Simulation summary

Hf2Si3C5 (P3m1) / SCAN / calculated Eg (direct) 1.693 eV
Ga7P5As2 (R3m), -1.5% (10-10) biaxial strain / HSE06 / calculated Eg (direct) 1.882 eV
PI3 (P63) / HSE06@PBE / calculated Eg (direct) 2.772 eV
InLiMoO4 (Cm) / LDA / calculated Eg (direct) 2.429 eV
As2SiO5 (Cmc21), on the lattice of Sb2SiO5 / PBE (remark: doubtful) / calculated Eg (direct) 3.349 eV
Ge4SSeTe2, freestanding sheet, biaxial strain ε∥ = +1% / HSE06@PBE / calculated Eg (direct) 0.990 eV
defect chalcopyrite HgAl2Se4, +3% (110) biaxial strain / HSE06@PBE / calculated Eg (direct) 2.169 eV
Al3GaS6 (R3) / PBE0@PBE / calculated Eg (direct) 3.820 eV
AlN (P63/mmc), under an applied pressure of 1.5 GPa / HSE06@PBE / calculated Eg (direct) 3.941 eV [observed: AlN (F-43m): smallest direct gap 5.93 eV (film, spectroscopic ellipsometry)]
GaAlN2 (P3m1), +2% uniaxial strain along [0001] / HSE06@PBE / calculated Eg (direct) 3.864 eV
GeSiO4 (Cmmm), +2% (100) biaxial strain / GW (G0W0@PBE) / calculated Eg (direct) 4.844 eV
SnZnO2 (P4mm) / HSE06@PBE / calculated Eg (direct) 2.587 eV
BaCaTi2O6 (Imm2) / B3LYP / calculated Eg (direct) 4.069 eV
Ga2Al2P3As (Pm), +2.4% biaxial strain in the (100) plane / PBEsol / calculated Eg (direct) 1.032 eV
HfZr2O6 (C2), -2% uniaxial strain along [001] / PW91 / calculated Eg (direct) 4.696 eV
CdTeMoO6 (P-421m) / LDA / calculated Eg (direct) 3.088 eV [observed: band gap 3.59 eV (tetragonal)]
PbSb2Te4, freestanding sheet / PBE / calculated Eg (direct) 1.066 eV
Ga4P3As (Cm), -1.5% uniaxial strain parallel to [010] / HSE06@PBE / calculated Eg (direct) 1.937 eV
MgGeSn2O6 (R3) / HSE06 / calculated Eg (direct) 3.249 eV
Pb2HfTiO6 (P4mm) / GW (G0W0@PBE) (remark: doubtful: differences from other cells or methods may come from unequal k-meshes, smearings or other settings) / calculated Eg (direct) 3.557 eV
rock-salt RbCl (Fm-3m) / GW (G0W0@PBE) / calculated Eg (direct) 7.781 eV [observed: band gap 8.3 eV]
Ga4SbP3 (P-43m) / HSE06@PBE / calculated Eg (direct) 1.038 eV
Y2Al5GaN8 (P4/mmm), on the lattice of Y2Sc5GaN8 / HSE06+D3(BJ)-ATM / calculated Eg (direct) 1.846 eV
NbVO5 (Cm), under an applied pressure of 16 GPa / AM05 / calculated Eg (direct) 1.997 eV